PBE predicts that HfO2 (space group P42/nmc) (+2% uniaxial strain along [001]) has a V/N of 11.4 Å3/atom. Experiment gives unstrained HfO2 (P21/c) a volume of 11.53 Å³/atom (diffraction).

PBEsol gives Sn₂ZrTiO₆ (space group P4/mmm) a formation energy from the elements of -2.33 eV per atom.

PBE+D4 gives alpha-quartz SiO2 (space group P3221) (-1% biaxial strain in the (0001) plane) (remark: doubtful: the differences between the cells may be largely numerical noise or rounding) a CBM effective mass of 0.49 m_0. Measurements on SiO2 (amorphous) find an electron mass of 0.5 m_e (film, tunnelling effective mass, thermally grown thin oxide, Fowler-Nordheim tunnelling).

MACE-MPA-0 (machine-learned potential) predicts that Sr₂MgOsO₆ (space group Fm3̄m) has a Hill-averaged shear modulus G_H of 69.31 GPa, a VRH Young's modulus of 175.0 GPa, an elastic stiffness coefficient c11 of 214.9 GPa, an elastic stiffness coefficient c12 of 76.43 GPa and an elastic stiffness coefficient c44 of 69.34 GPa.